Calculated properties

crystal	space group	measured	theory	remark	result
CoHf36Si17C18	Amm2	-	r²SCAN	the magnetic order is undecided	maximum atomic magnetic moment μ_max 1.79 μ_B; spontaneous magnetization 0.00 T; magnitude of the spin polarization at the Fermi level 0.00 %; energy of the lowest non-ferromagnetic order relative to the ferromagnetic state -2 meV per magnetic atom
Bi8Ga15NbP8	C2	-	r2SCAN+rVV10	-	maximum atomic magnetic moment μ_max 1.05 μ_B; spontaneous magnetization 0.00 T; energy of the lowest non-ferromagnetic order relative to the ferromagnetic state -6 meV per magnetic atom
Be7Cd24BiSe32	P-43m	-	r2SCAN+rVV10	the magnetic order is undecided	maximum atomic magnetic moment μ_max 0.08 μ_B; spontaneous magnetization 0.00 T; magnitude of the spin polarization at the Fermi level 62 %
Co5HgSr12Si12O42	P1	-	r2SCAN+U	the magnetic order is undecided	maximum atomic magnetic moment μ_max 2.51 μ_B; spontaneous magnetization 0.03 T; energy of the lowest non-ferromagnetic order relative to the ferromagnetic state -2 meV per magnetic atom
Co3Mn	Fm-3m	Co0.75Mn0.25 (alloy, Fm-3m): ordered moment 0.6 μB (for Co, average moment), saturation moment per atom 0.5 μB (magnetisation)	r²SCAN	-	maximum atomic magnetic moment μ_max 3.36 μ_B; spontaneous magnetization 2.30 T; magnitude of the spin polarization at the Fermi level 55 %; energy of the lowest non-ferromagnetic order relative to the ferromagnetic state 200 meV per magnetic atom
InPd2Gd2	P4/mbm	-	r²SCAN	-	maximum atomic magnetic moment μ_max 7.07 μ_B; spontaneous magnetization 0.00 T; magnitude of the spin polarization at the Fermi level 0.00 %; energy of the lowest non-ferromagnetic order relative to the ferromagnetic state -10 meV per magnetic atom
PdCu7P8N16	I-4	-	B3LYP	-	maximum atomic magnetic moment μ_max 0.64 μ_B; spontaneous magnetization 0.00 T; energy of the lowest non-ferromagnetic order relative to the ferromagnetic state -2 meV per magnetic atom
half-Heusler NiTiSb	-	-	r²SCAN	-	maximum atomic magnetic moment μ_max 0.46 μ_B; spontaneous magnetization 0.00 T; magnitude of the spin polarization at the Fermi level 0.00 %; energy of the lowest non-ferromagnetic order relative to the ferromagnetic state -9 meV per magnetic atom
Zn8Ta15MoN32	P1	-	r²SCAN	-	maximum atomic magnetic moment μ_max 0.33 μ_B; spontaneous magnetization 0.00 T; energy of the lowest non-ferromagnetic order relative to the ferromagnetic state -10 meV per magnetic atom
Hf4N3	R3m	-	r²SCAN	-	maximum atomic magnetic moment μ_max 0.10 μ_B; spontaneous magnetization 0.09 T; magnitude of the spin polarization at the Fermi level 69 %
FeW5B18	P3m1	-	r²SCAN	-	maximum atomic magnetic moment μ_max 1.83 μ_B; spontaneous magnetization 0.11 T; magnitude of the spin polarization at the Fermi level 19 %; energy of the lowest non-ferromagnetic order relative to the ferromagnetic state 10 meV per magnetic atom
nickel(II) orthosilicate spinel	-	Ni2SiO4 (Pnma): ordered moment 2.08 μB (for Ni, the larger of two sites' moments, at 2 K, by neutron diffraction, on a powder)	r2SCAN+U+rVV10	-	maximum atomic magnetic moment μ_max 1.70 μ_B; spontaneous magnetization 0.00 T; energy of the lowest non-ferromagnetic order relative to the ferromagnetic state -2 meV per magnetic atom
Ce3SiI3	I4132	-	r²SCAN	the magnetic order is undecided	maximum atomic magnetic moment μ_max 1.10 μ_B; spontaneous magnetization 0.00 T; magnitude of the spin polarization at the Fermi level 0.00 %; energy of the lowest non-ferromagnetic order relative to the ferromagnetic state -4 meV per magnetic atom
Mo16MnMg7O32	I-42m	-	r2SCAN+U	-	maximum atomic magnetic moment μ_max 4.11 μ_B; spontaneous magnetization 0.09 T; energy of the lowest non-ferromagnetic order relative to the ferromagnetic state -206 meV per magnetic atom
Al2Fe3V	Cmmm	-	r²SCAN	the magnetic order is undecided	maximum atomic magnetic moment μ_max 1.73 μ_B; spontaneous magnetization 0.00 T; magnitude of the spin polarization at the Fermi level 0.00 %
NiAsS3	C2/m	-	r2SCAN+rVV10	-	maximum atomic magnetic moment μ_max 1.38 μ_B; spontaneous magnetization 0.00 T; energy of the lowest non-ferromagnetic order relative to the ferromagnetic state -34 meV per magnetic atom
Sc5Sb3	P63/mcm	-	r2SCAN+rVV10	the magnetic order is undecided	maximum atomic magnetic moment μ_max 0.35 μ_B; spontaneous magnetization 0.08 T; magnitude of the spin polarization at the Fermi level 0.00 %; energy of the lowest non-ferromagnetic order relative to the ferromagnetic state 2 meV per magnetic atom
Co6MnTi5	Cmmm	-	r²SCAN	-	maximum atomic magnetic moment μ_max 3.58 μ_B; spontaneous magnetization 0.64 T; magnitude of the spin polarization at the Fermi level 68 %; energy of the lowest non-ferromagnetic order relative to the ferromagnetic state 30 meV per magnetic atom
VZrCrTe4	Cm	-	r²SCAN	the magnetic order is undecided	maximum atomic magnetic moment μ_max 3.57 μ_B; spontaneous magnetization 0.00 T; magnitude of the spin polarization at the Fermi level 0.00 %; energy of the lowest non-ferromagnetic order relative to the ferromagnetic state -3 meV per magnetic atom
Rh8Ga7PdF48	P-1	-	r2SCAN0	the magnetic order is undecided	maximum atomic magnetic moment μ_max 0.66 μ_B; spontaneous magnetization 0.02 T
Fe8Co3ZnO16	Cm	-	r2SCAN+U	-	maximum atomic magnetic moment μ_max 3.95 μ_B; spontaneous magnetization 0.74 T; energy of the lowest non-ferromagnetic order relative to the ferromagnetic state -175 meV per magnetic atom
Co3Si	P63/mmc	-	r²SCAN	-	maximum atomic magnetic moment μ_max 1.43 μ_B; spontaneous magnetization 1.09 T; magnitude of the spin polarization at the Fermi level 28 %; energy of the lowest non-ferromagnetic order relative to the ferromagnetic state 15 meV per magnetic atom
ScCoSi	Pnma	-	r²SCAN	-	maximum atomic magnetic moment μ_max 0.62 μ_B; spontaneous magnetization 0.00 T; magnitude of the spin polarization at the Fermi level 0.00 %; energy of the lowest non-ferromagnetic order relative to the ferromagnetic state -8 meV per magnetic atom
Rh5V2Ge	P4/mmm	-	r²SCAN	-	maximum atomic magnetic moment μ_max 0.81 μ_B; spontaneous magnetization 0.00 T; magnitude of the spin polarization at the Fermi level 0.00 %; energy of the lowest non-ferromagnetic order relative to the ferromagnetic state -7 meV per magnetic atom
Ni16Co13	I-43m	-	r²SCAN	-	maximum atomic magnetic moment μ_max 2.03 μ_B; spontaneous magnetization 1.31 T; magnitude of the spin polarization at the Fermi level 69 %; energy of the lowest non-ferromagnetic order relative to the ferromagnetic state 36 meV per magnetic atom
Ga2VO4	P4122	-	r2SCAN+U	-	maximum atomic magnetic moment μ_max 2.16 μ_B; spontaneous magnetization 0.00 T; energy of the lowest non-ferromagnetic order relative to the ferromagnetic state -176 meV per magnetic atom
Ti2V2Co	I4/mmm	-	r²SCAN	the magnetic order is undecided	maximum atomic magnetic moment μ_max 1.19 μ_B; spontaneous magnetization 0.00 T; magnitude of the spin polarization at the Fermi level 0.00 %; energy of the lowest non-ferromagnetic order relative to the ferromagnetic state -3 meV per magnetic atom
Ba2CuAs2O8	C2/m	-	HSE	-	maximum atomic magnetic moment μ_max 0.75 μ_B; spontaneous magnetization 0.00 T; energy of the lowest non-ferromagnetic order relative to the ferromagnetic state -7 meV per magnetic atom
Tc2Mo4DySe8	P-1	-	r²SCAN	4f moments left out; the magnetic order is undecided	maximum atomic magnetic moment μ_max 0.11 μ_B; spontaneous magnetization 0.02 T; magnitude of the spin polarization at the Fermi level 19 %; energy of the lowest non-ferromagnetic order relative to the ferromagnetic state 0.0 meV per magnetic atom
In2Y4O	P21/m	-	r2SCAN+rVV10	the magnetic order is undecided	maximum atomic magnetic moment μ_max 0.04 μ_B; spontaneous magnetization 0.02 T; magnitude of the spin polarization at the Fermi level 32 %
RhFe2	Cmcm	-	r²SCAN	-	maximum atomic magnetic moment μ_max 3.25 μ_B; spontaneous magnetization 2.12 T; magnitude of the spin polarization at the Fermi level 40 %; energy of the lowest non-ferromagnetic order relative to the ferromagnetic state 125 meV per magnetic atom
CaEu4O5	I4/m	-	r²SCAN	-	maximum atomic magnetic moment μ_max 6.64 μ_B; spontaneous magnetization 2.08 T; magnitude of the spin polarization at the Fermi level 88 %; energy of the lowest non-ferromagnetic order relative to the ferromagnetic state 34 meV per magnetic atom